Benchmark for beta-GaSe

### Volume
| source | value | notes |
|---|---|---|
| optB88-vdW | 25.51 Å³/atom | calculated |
| revPBE+D3(BJ) | 24.05 Å³/atom | calculated |
| r2SCAN+D3(BJ) | 24.51 Å³/atom | calculated |
| PBE+D3 | 25.12 Å³/atom | calculated |
| DFT (r2SCAN) | 25.71 Å³/atom | calculated |
| DFT (LDA) | 23.62 Å³/atom | calculated |
| optB86b-vdW | 25.01 Å³/atom | calculated |
| PBEsol+D3 | 23.79 Å³/atom | calculated |
| vdW-DF2 | 28.23 Å³/atom | calculated |
| DFT-PBE | 28.73 Å³/atom | calculated |
| PET-OMAD-S+D3(BJ) (machine-learned potential) | 22.93 Å³/atom | calculated |
| r2SCAN+rVV10 | 24.58 Å³/atom | calculated |
| HSE06+D3(BJ) | 23.51 Å³/atom | calculated |
| hybrid DFT (HSE06) | 27.37 Å³/atom | calculated |
| measured | 24.13 Å³/atom | diffraction |
| measured | 24.24 Å³/atom | diffraction |

### Debye temperature
| source | value | notes |
|---|---|---|
| r2SCAN+rVV10 | 226 K | calculated |
| measured | 190 K | hexagonal, at 0 K |

### Lattice constant c
| source | value | notes |
|---|---|---|
| r2SCAN+D3(BJ) | 16.06 Å | calculated |
| HSE06+D3 | 16.38 Å | calculated |
| rev-vdW-DF2 | 16.1 Å | calculated |
| r2SCAN+rVV10 | 16.18 Å | calculated |
| PBE+D3(BJ) | 15.96 Å | calculated |
| rVV10 | 16.2 Å | calculated |
| measured | 15.94 Å | hexagonal |
| measured | 15.95 Å | hexagonal layer structure |